When α-quartz SiO2 (space group P3121) is calculated with non-SCC DFTB (tight binding), the atomic volume is 12 Å³/atom. When it is measured, the volume is 12.58 Å³/atom (298 K, diffraction).